ZrCl4 [P2/c], at 6 GPa by DFT-LDA -> calculated minimum vertical band gap 2.920 eV
YB6 [Pm-3m], +2.25% biaxial strain in the (111) plane by CHGNet 0.3.0 (machine-learned potential) -> energy relative to the unstrained structure 0.407 meV/atom, average of the two in-plane principal stresses (tension taken as positive) 1.711 GPa
PbSnAs2 [R3m] by DFT (PBEsol) (remark: doubtful) -> c 17.91 Å
NiSi2 [Fm-3m], +1.5% biaxial strain in the (001) plane, other dimensions held by r2SCAN meta-GGA -> calculated VBM–CBM gap 0.00 eV
Pb6OTe5 [C2/m], +1.2% biaxial strain in the (001) plane by DFT (PBE) -> volume per atom 33.7 Å^3/atom
BiSb [R3m] by DFT (PBEsol) (remark: without LO-TO splitting) -> maximum zone-center phonon frequency (no LO-TO splitting) 124 cm⁻¹
Y2PtPdBi2 [R3m] by DFT (PBE) -> volume per atom 25.7 Å^3/atom
ordered Ge0.25Si0.75O2 [Cmmm], -3% biaxial strain in the (010) plane by HSE06@PBE -> calculated minimum vertical band gap 6.282 eV
RuPtNi2Si4 [Pm], +3% uniaxial strain along [100] by DFT (PBEsol) -> density of states N(E) averaged over approximately EF ± 0.2 eV 0.296 states/eV per atom
ordered Sn0.25Si0.25Ge0.5 [P3m1], P3m1 order with 17% unlike pairs by SevenNet-0 (machine-learned potential) -> formation energy from the elements 0.05 eV per atom
Nb3MoSe8 [Pmm2], +3% biaxial strain in the (010) plane, other dimensions held by rev-vdW-DF2 (remark: doubtful) -> energy relative to the unstrained structure 19.76 meV/atom
Li2CoV3O10 [Pm] by PBE+U -> formation energy from the elements -2.15 eV per atom
MgCu2-type ThRu2, +2% biaxial strain in the (001) plane by DFT (PBEsol) -> volume per atom 18.1 Å^3/atom; vs lab value: unstrained ThRu2 (Fd-3m): volume 18.67 Å³/atom (diffraction)
BaSrHf2O6 [P4/mmm], +1.6% biaxial strain in the (110) plane, other dimensions held by DFT (PBEsol) -> CBM effective mass 0.47 m0
ordered In0.75Ga0.25P [P-43m] by DFT (PBE) -> K0 63 GPa
TiRuO3 [R3c] by MACE-MPA-0 (machine-learned potential) (remark: without LO-TO splitting) -> maximum zone-center phonon frequency (no LO-TO splitting) 537 cm⁻¹
GeHf2N4 [P2_1/m] by MACE-MPA-0 (machine-learned potential) (remark: without LO-TO splitting) -> maximum zone-center phonon frequency (no LO-TO splitting) 674 cm⁻¹
anatase TiO2 [I41/amd] by DFT (PBE) (remark: without LO-TO splitting) -> maximum zone-center phonon frequency (no LO-TO splitting) 602 cm⁻¹; vs lab value: highest zone-centre phonon 639 cm⁻¹ (anatase, powder, Raman)
Si2COS [Cc], -1.6% uniaxial strain along [010] by DFT (PBEsol) -> longest O bond length in the first coordination shell 1.664 Å, mean ε_trans 0.158 %
t-HfO2 by PW91 -> calculated VBM–CBM gap 4.66 eV; vs lab value: HfO2 (phase not stated): band gap 5.9 eV
Ta3ReS8 [P-6m2], at 1.5 GPa by DFT (PBE) -> density of states N(E) averaged over approximately EF ± 0.4 eV 0.599 states/eV per atom, largest atomic spin magnetic moment 0.000 Bohr magnetons
Pb3HfZr2O9 [Cmmm], on the lattice of Pb3HfTi2O9 by r2SCAN meta-GGA -> ⟨dNN⟩ 2.138 Å, average nearest-neighbor distance at the 6-coordinate Zr site 2.011 Å
VSe [Fm-3m], started as rocksalt by DFT (PBEsol) (remark: not the ground state) -> density of states N(E) averaged over approximately EF ± 0.2 eV 1.510 states/eV per atom, mean magnitude of the group velocity on the Fermi surface 2.034 10⁵ m/s, spin polarization ratio near the Fermi energy 83.10 %, largest atomic spin magnetic moment 2.329 Bohr magnetons
cubic TaC by DFT (PBE) -> density of states N(E) averaged over approximately EF ± 0.2 eV 0.322 states/eV per atom, mean magnitude of the group velocity on the Fermi surface 9.456 10⁵ m/s